With DFT-r2SCAN, we obtain for Mg9Cu4 in I4/mmm a net magnetic moment μ of 0.00 Bohr magnetons per atom.
Calculations on BNaPt₃(0001) surface in P6/mmm with DFT-r2SCAN yield a work function Φ of 3.97 eV.
Calculations on ordered Hg₀.₅Cd₀.₅S in P3m1 with DFT-HSE06 yield a calculated E_gap of 1.18 eV.
Calculations on CdGaNO in Pna2₁ with r2SCAN+rVV10 yield a calculated density of 6.57 g/cm³, an E_hull (compound itself excluded from the hull) of 76 meV per atom and a cohesion energy of 3.95 eV/atom.
With HSE06 with spin-orbit coupling, we obtain for BiAl2S4 in P4/nnc an offset of the lowest direct bandgap above the fundamental bandgap (HSE06 hybrid functional with spin–orbit interaction) of 0.07 eV and a SOC-induced band gap narrowing (HSE06) of 0.97 eV.
Calculations on ordered AuInTe₀.₅S₁.₅ in C2 with DFT-HSE06 yield a calculated E_g^dir of 1.92 eV and a calculated E_g (with SOC) of 1.68 eV.
With DFT-r2SCAN, we obtain for Ag₅Au₄Zn₂ in P2/m a volume per atom of 17.1 Å^3/atom.
Calculations on Al₃BN₄ in Cm with DFT-HSE06 yield a calculated E_g^dir of 5.29 eV.
With r2SCANh, we obtain for O₂₄PbSi₅Zn₁₂ in P1 a calculated E_g^dir of 3.38 eV, a calculated E_g (with SOC) of 3.39 eV, a calculated density of 4.71 g/cm³ and an E_hull (compound itself excluded from the hull) of 34 meV per atom.
With DFT-r2SCAN, we obtain for NiPRh(211) surface in P4/nmm (spin polarisation off) a surface energy of 1.79 J/m2.
With DFT-r2SCAN, we obtain for HfO₅Te in Cc an energy separation to the next conduction band at the CBM of 3.36 eV, a smallest separation ΔE_min to the next band for near-edge hole states of 0.13 eV, a lowest hole effective mass in any crystal direction of 1.78 m_e, an abs(E_v↑ − E_v↓) of 0.00 eV and a vertical energy spacing from the valence band edge to the next band below of 0.26 eV.
With DFT-r2SCAN, we obtain for PbPd₃ in Pm3̄m a formation energy of -0.31 eV/atom. In the lab, PbPd3 (Pm-3m) shows a formation enthalpy of -118.4 kJ/mol (high-temperature direct synthesis calorimetry).